First-principles data

PBEsol predicts that HgSr (#221) has a unit-cell parameter a of 3.924 angstrom, a D<sub>calc</sub> of 7.923 g/cc, an avg. NN distance r<sub>NN</sub> of 3.398 angstrom and a mean Sr–neighbor distance (8 nearest neighbors) of 3.398 angstrom. In experiments on it, a = 3.93 Å (CsCl type).
r2SCAN predicts that MgZnO2 (R3m) has a unit-cell parameter a of 3.229 angstrom, a lattice parameter c of 15.72 angstrom, a D<sub>calc</sub> of 4.271 g/cc and an avg. NN distance r<sub>NN</sub> of 1.967 angstrom.
PBEsol gives cadmium metaarsenate (CdAs<sub>2</sub>O<sub>6</sub>) (#162) (+2.25% uniaxial strain along [0001]) a unit-cell parameter a of 4.863 angstrom, a lattice parameter c of 4.999 angstrom, a D<sub>calc</sub> of 5.810 g/cc, an avg. NN distance r<sub>NN</sub> of 1.905 angstrom, a minimum first-shell coordination distance d<sub>min</sub> of As of 1.851 angstrom and a distance from As to its farthest first-shell neighbor of 1.851 angstrom. In experiments on unstrained CdAs2O6 (PbSb2O6 type, P-31m), a = 4.83, c = 4.87 Å.
PBEsol predicts that D022-Ga<sub>3</sub>Ti (#139) (-0.5% biaxial strain in the (001) plane) has a unit-cell parameter a of 3.727 angstrom, a lattice parameter c of 8.698 angstrom, a D<sub>calc</sub> of 7.067 g/cc, an avg. NN distance r<sub>NN</sub> of 2.635 angstrom, a minimum first-shell coordination distance d<sub>min</sub> of Ga of 2.635 angstrom and a distance from Ga to its farthest first-shell neighbor of 2.864 angstrom. Experiment gives unstrained Ga3Ti (I4/mmm) a = 3.795, c = 8.748 Å (diffraction).
PBEsol gives AlB2-type hafnium diboride (#191) a unit-cell parameter a of 3.126 angstrom, a lattice parameter c of 3.450 angstrom, a D<sub>calc</sub> of 11.38 g/cc, an avg. NN distance r<sub>NN</sub> of 2.035 angstrom and a mean Hf–neighbor distance (12 nearest neighbors) of 2.497 angstrom. In the lab, it shows a = 3.14, c = 3.47 Å (C32) and a density of 11.19 g/cm³ (hexagonal, theoretical density).
PBEsol gives Ge<sub>2</sub>Si (#141) (+3% biaxial strain in the (001) plane) a unit-cell parameter a of 4.081 angstrom, a lattice parameter c of 16.36 angstrom, a D<sub>calc</sub> of 4.228 g/cc, an avg. NN distance r<sub>NN</sub> of 2.440 angstrom, a minimum first-shell coordination distance d<sub>min</sub> of Ge of 2.440 angstrom and a distance from Ge to its farthest first-shell neighbor of 2.481 angstrom.
r2SCAN gives Au2S (Pn-3m) a unit-cell parameter a of 5.276 angstrom, a D<sub>calc</sub> of 9.633 g/cc, an avg. NN distance r<sub>NN</sub> of 2.285 angstrom, a minimum first-shell coordination distance d<sub>min</sub> of S of 2.285 angstrom and a distance from S to its farthest first-shell neighbor of 2.285 angstrom. In the lab, Au2S (Pn-3m) shows a = 5.02 Å (Cu2O type, metastable compound) and a density of 11 g/cm³ (cubic, 298 K).
PBEsol gives hcp cadmium a unit-cell parameter a of 2.967 angstrom, a lattice parameter c of 5.479 angstrom, a D<sub>calc</sub> of 8.936 g/cc, an avg. NN distance r<sub>NN</sub> of 2.967 angstrom, a minimum first-shell coordination distance d<sub>min</sub> of Cd of 2.967 angstrom and a distance from Cd to its farthest first-shell neighbor of 3.231 angstrom. In the lab, Cd (P63/mmc) shows a = 2.98, c = 5.62 Å (hexagonal) and a density of 8650 kg/m³ (hcp, 293 K).
PBEsol gives InGaPAs (R3m) a unit-cell parameter a of 4.081 angstrom, a lattice parameter c of 20.00 angstrom, a D<sub>calc</sub> of 5.017 g/cc and an avg. NN distance r<sub>NN</sub> of 2.427 angstrom.
PBEsol gives rock-salt titanium nitride (#225) (at 1.5 GPa) a unit-cell parameter a of 4.197 angstrom, a D<sub>calc</sub> of 5.559 g/cc, an avg. NN distance r<sub>NN</sub> of 2.099 angstrom, a minimum first-shell coordination distance d<sub>min</sub> of Ti of 2.099 angstrom, a distance from Ti to its farthest first-shell neighbor of 2.099 angstrom and a volume change of -0.488 %. As measured, TiN (Fm-3m) at ambient pressure has a density of 5.43 g/cm³ (theoretical (fully dense) value). As measured, TiN (fcc, Fm-3m) at ambient pressure has a = 4.24 Å (bulk).
PBEsol predicts that hexagonal lanthanum oxide (#164) (at 6 GPa) has a unit-cell parameter a of 3.880 angstrom, a lattice parameter c of 5.855 angstrom, a D<sub>calc</sub> of 7.086 g/cc, an avg. NN distance r<sub>NN</sub> of 2.394 angstrom, a minimum first-shell coordination distance d<sub>min</sub> of La of 2.331 angstrom and a distance from La to its farthest first-shell neighbor of 2.649 angstrom. In the lab, La2O3 (P-3m1) at ambient pressure shows a = 3.93, c = 6.12 Å (powder X-ray diffraction) and a density of 6.51 g/cm³ (theoretical full density).
PBEsol predicts that γ-CuTi (#129) has a unit-cell parameter a of 3.078 angstrom, a lattice parameter c of 5.835 angstrom, a D<sub>calc</sub> of 6.694 g/cc, an avg. NN distance r<sub>NN</sub> of 2.565 angstrom, a minimum first-shell coordination distance d<sub>min</sub> of Ti of 2.605 angstrom and a distance from Ti to its farthest first-shell neighbor of 3.125 angstrom. Experiment gives it a = 3.13, c = 5.91 Å (γ, tetragonal, X-ray powder diffraction). Experiment gives CuTi (amorphous) a density of 6.25 g/cm³.
PBEsol predicts that rock-salt zirconium nitride (#225) has a unit-cell parameter a of 4.552 angstrom, a D<sub>calc</sub> of 7.410 g/cc, an avg. NN distance r<sub>NN</sub> of 2.276 angstrom, a minimum first-shell coordination distance d<sub>min</sub> of N of 2.276 angstrom and a distance from N to its farthest first-shell neighbor of 2.276 angstrom. In experiments on it, a = 4.578 Å and the density is 7.32 g/cm³ (fcc).
PBEsol predicts that HgBa (#221) has a unit-cell parameter a of 4.087 angstrom, a D<sub>calc</sub> of 8.219 g/cc and an avg. NN distance r<sub>NN</sub> of 3.540 angstrom. Measurements on it find a = 4.133 Å (CsCl type).
PBEsol gives zinc-blende GaSb (F-43m) (+2.25% uniaxial strain along [111]) a unit-cell parameter a of 6.137 angstrom, a D<sub>calc</sub> of 5.505 g/cc, an avg. NN distance r<sub>NN</sub> of 2.651 angstrom, a minimum first-shell coordination distance d<sub>min</sub> of Sb of 2.651 angstrom, a distance from Sb to its farthest first-shell neighbor of 2.678 angstrom and an average lateral strain of -0.438 %. Experimentally, unstrained GaSb (F-43m) has a = 6.095 Å (298 K) and a density of 5.61 g/cm³ (300 K).
PBEsol predicts that AlIn<sub>2</sub>As<sub>3</sub> (#119) has a unit-cell parameter a of 4.209 angstrom, a lattice parameter c of 17.81 angstrom, a D<sub>calc</sub> of 5.065 g/cc and an avg. NN distance r<sub>NN</sub> of 2.552 angstrom.